Task: estimate the GFN1-xTB (tight binding) result for Ga2InBAs4 in R3m, rhombohedral (remark: without LO-TO splitting).
Answer: highest-frequency Γ mode without LO–TO splitting 594 cm-1

Task: estimate the PBEsol result for lead copper oxide (PbCu2O3) in Cmmm, orthorhombic (remark: without LO-TO splitting).
Answer: highest-frequency Γ mode without LO–TO splitting 584 cm-1

Task: estimate the SevenNet-l3i5 (machine-learned potential) result for TcAgF6 in R-3 (remark: without LO-TO splitting).
Answer: highest-frequency Γ mode without LO–TO splitting 566 cm-1

Q: What does MACE-MPA-0 (machine-learned potential) give for calcium tungsten tin oxide (Ca4WSnO8) in P4/mmm, tetragonal (remark: without LO-TO splitting)?
A: The highest-frequency Γ mode without LO–TO splitting is 745 cm-1.

Task: estimate the HSE06 result for CaCdGa3 in I-4m2 (remark: without LO-TO splitting).
Answer: highest-frequency Γ mode without LO–TO splitting 248 cm-1

Q: What does r2SCAN give for Pd2NiSn intermetallic in P4/mmm, tetragonal (remark: without LO-TO splitting)?
A: The highest-frequency Γ mode without LO–TO splitting is 217 cm-1.

Q: What does SevenNet-0 (machine-learned potential) give for lead tin zinc selenide (PbSnZnSe3) in I4mm, tetragonal (remark: without LO-TO splitting)?
A: The highest-frequency Γ mode without LO–TO splitting is 178 cm-1.

Task: estimate the Stillinger-Weber (force field) result for Cd5Zn3S7Te in Cm (remark: without LO-TO splitting).
Answer: highest-frequency Γ mode without LO–TO splitting 431 cm-1

Q: What does PET-OMat-S (machine-learned potential) give for NpB2Si in R-3m, rhombohedral (remark: without LO-TO splitting)?
A: The highest-frequency Γ mode without LO–TO splitting is 857 cm-1.

Task: estimate the PBEsol result for yttrium cadmium silicide (Y2Cd3Si2) in C2/m, monoclinic (remark: without LO-TO splitting).
Answer: highest-frequency Γ mode without LO–TO splitting 407 cm-1

Task: estimate the rVV10 result for C18H8N4O2 in C2/m, monoclinic (at 1 GPa) (remark: without LO-TO splitting).
Answer: highest-frequency Γ mode without LO–TO splitting 3113 cm-1

Q: What does HSE06 give for RuAu3Al4 in P4/mmm (remark: without LO-TO splitting)?
A: The highest-frequency Γ mode without LO–TO splitting is 296 cm-1.

Q: What does MACE-MPA-0 (machine-learned potential) give for Rh5Ni3 intermetallic in I-4m2, tetragonal (remark: without LO-TO splitting)?
A: The highest-frequency Γ mode without LO–TO splitting is 207 cm-1.

Task: estimate the MACE-MPA-0 (machine-learned potential) result for YTi2Co2 intermetallic in I4/mmm, tetragonal (remark: without LO-TO splitting).
Answer: highest-frequency Γ mode without LO–TO splitting 262 cm-1

Q: What does MACE-MPA-0 (machine-learned potential) give for tin iridium oxide (SnIr3O8) in Immm, orthorhombic (remark: without LO-TO splitting)?
A: The highest-frequency Γ mode without LO–TO splitting is 675 cm-1.

Q: What does PET-MAD-S 1.6 (machine-learned potential) give for magnesium zinc selenide (Mg3Zn4Se7) in R3m, rhombohedral (remark: without LO-TO splitting)?
A: The highest-frequency Γ mode without LO–TO splitting is 340 cm-1.

Task: estimate the rVV10 result for C12H12CrO6 in R3, rhombohedral (remark: without LO-TO splitting).
Answer: highest-frequency Γ mode without LO–TO splitting 3190 cm-1

As measured, SiC (3C (zinc blende), F-43m) has a highest zone-centre phonon of 797.5 cm⁻¹ (292 K, FTIR reflectance).
Q: What does HSE06 give for SiC in P-3m1 (remark: without LO-TO splitting)?
A: The highest-frequency Γ mode without LO–TO splitting is 971 cm-1.

Task: estimate the SevenNet-0 (machine-learned potential) result for manganese cadmium germanide (Mn3CdGe2) in P6/mmm, hexagonal (remark: without LO-TO splitting).
Answer: highest-frequency Γ mode without LO–TO splitting 294 cm-1

Q: What does MACE-MPA-0 (machine-learned potential) give for Cu6SnO8 in Fm-3m (remark: without LO-TO splitting)?
A: The highest-frequency Γ mode without LO–TO splitting is 499 cm-1.

Task: estimate the MACE-MPA-0 (machine-learned potential) result for titanium palladium silicide (TiPdSi) in P-62m, hexagonal (remark: without LO-TO splitting).
Answer: highest-frequency Γ mode without LO–TO splitting 347 cm-1

Q: What does SevenNet-0+D3(BJ) (machine-learned potential) give for SiGeO4 in Cmmm, orthorhombic (remark: without LO-TO splitting)?
A: The highest-frequency Γ mode without LO–TO splitting is 893 cm-1.

Task: estimate the SevenNet-l3i5 (machine-learned potential) result for In7N3Sb2As2 in P1, triclinic (remark: without LO-TO splitting).
Answer: highest-frequency Γ mode without LO–TO splitting 370 cm-1

Task: estimate the HSE06+D3(BJ) result for CTe2 in Cmce, orthorhombic (at 6 GPa) (remark: without LO-TO splitting).
Answer: highest-frequency Γ mode without LO–TO splitting 983 cm-1